First-principles data

According to PBEsol, tetragonal TiTaGe2 in P4mm, tetragonal (remark: without LO-TO splitting) has an ω_max(Γ) of 318 cm-1. In experiments on SiO2 (amorphous), the electron mass is 0.5 m_e (film, tunnelling effective mass, thermally grown thin oxide, Fowler-Nordheim tunnelling). At the PBEsol level, beta-cristobalite silica in I-42d, tetragonal (under 4 GPa pressure) shows an average electron effective mass of 0.51 m_0. According to r2SCAN, orthorhombic VTaN2 in Imm2, orthorhombic has a V/N of 9.7 Å^3/atom. At the PBEsol level, antiperovskite Ca3NSb shows a B_0 of 63 GPa. At the PBE level, tetragonal Ti2Li in I4/mmm, tetragonal shows a V/N of 18.3 Å^3/atom. In the lab, ScAsO4 (I41/amd) shows a = 6.71, c = 6.113 Å (zircon). According to PBEsol, zircon-type scandium arsenate in I41/amd, tetragonal has a mass density of 4.385 g/cm³, a mean nearest-neighbour distance of 1.779 Å, a cell parameter a of 6.739 Å, a lattice constant c of 6.132 Å and an average distance from the Sc site to its 8 nearest neighbors of 2.219 Å. When ZnSe (zinc blende, F-43m) at ambient pressure is measured, the highest zone-centre phonon is 205 cm⁻¹ (powder, 300 K, Raman scattering). At the PBE level, sphalerite zinc selenide (under 1 GPa pressure) (remark: without LO-TO splitting) shows an ω_max(Γ) of 201 cm-1. At the PBEsol level, zinc-blende SiGe in F-43m, cubic (under biaxial strain of -1% in the (001) plane) shows a mass density of 3.989 g/cm³, a mean nearest-neighbour distance of 2.388 Å, a minimum distance from Ge to its nearest neighbors of 2.388 Å, a distance from germanium to the furthest atom in its first coordination sphere of 2.388 Å and a strain perpendicular to the (001) plane of 0.756 %. At the PET-OMAD-S (machine-learned potential) level, tetragonal AlBN2 in P-4m2, tetragonal (under biaxial strain of +2% in the (110) plane) shows a V/N of 8.2 Å^3/atom. At the PET-OMat-S (machine-learned potential) level, tetragonal Mg2HgSSe2 in I-4m2, tetragonal shows a frequency of the lowest Γ-point optical mode (negative values denote imaginary frequencies) of 35.25 cm-1. Experiment gives unstrained Sn (Fd-3m) a volume of 34.19 Å³/atom (diffraction). According to GFN1-xTB (tight binding), α-Sn in Fd-3m (-1.5% biaxial strain in the (001) plane) has a V/N of 34.1 Å^3/atom. At the LDA level, α′-Ag3In (under 5 GPa pressure) (remark: doubtful) shows a D(E) averaged from about 0.2 eV below to about 0.2 eV above E_F of 0.272 states/eV per atom. Measurements on Cd (P63/mmc) at ambient pressure find a volume of 21.59 Å³/atom (diffraction). At the MS2 level, hcp cadmium (under 3 GPa pressure) shows a V/N of 20.2 Å^3/atom. At the MACE-MPA-0 (machine-learned potential) level, rhombohedral VNbCP in R3m, rhombohedral (remark: without LO-TO splitting) shows an ω_max(Γ) of 522 cm-1. Experimentally, BPO4 (I-4) has a volume of 10.38 Å³/atom (diffraction). At the PET-OMAD-S (machine-learned potential) level, cristobalite-type BPO4 in I-4 shows a V/N of 10.7 Å^3/atom. According to TASK, B3 beryllium telluride (uniaxial strain ∥ [111]: -0.5%) has an average electron effective mass of 0.35 m_0. Experimentally, unstrained NaIn (Fd-3m) has a volume of 24.63 Å³/atom (diffraction). According to PBE, NaIn in Fd-3m (+2.4% biaxial strain in the (001) plane) has a V/N of 26.1 Å^3/atom. At the LDA level, hexagonal SiSn in P-6m2, hexagonal (remark: doubtful: the gap is so narrow that the bands may be inverted) shows an average electron effective mass of 0.12 m_0. According to PBEsol, ZrNi2Al in Fm-3m (on the lattice of ZrNi2Ga) has a net spin moment of 0.00 μ_B/atom. Measurements on Cu2O (Pn-3m) at ambient pressure find a volume of 12.96 Å³/atom (diffraction). According to rigid-ion Morse (force field), cuprite cuprous oxide (under 16 GPa pressure) has a V/N of 11.7 Å^3/atom. In the lab, unstrained Os (P63/mmc) shows a volume of 13.99 Å³/atom (diffraction). At the PBEsol level, hexagonal Os (osmium) in P63/mmc, hexagonal (under biaxial strain of +1.6% in the (0001) plane) shows a V/N of 14.2 Å^3/atom. When unstrained SrCl2 (Fm-3m) is measured, the volume is 28.23 Å³/atom (diffraction). According to PBEsol, fluorite-type strontium chloride (under biaxial strain of -1% in the (110) plane) has a V/N of 27.3 Å^3/atom. In the lab, HgS (F-43m) shows a volume of 25.05 Å³/atom (diffraction). At the PBEsol level, hexagonal HgS (mercury sulfide) in P63/mmc, hexagonal shows a V/N of 20.9 Å^3/atom. According to MACE-MPA-0 (machine-learned potential), tetragonal TiSiO4 (titanium orthosilicate) in I-4m2, tetragonal has an isotropic Poisson ratio (VRH) of 0.383, a longitudinal wave speed c_L in a polycrystal of 8.711 km s⁻¹, a polycrystalline transverse sound velocity of 3.796 km s⁻¹ and an elastic-constant Debye temperature T_D of 463.5 K.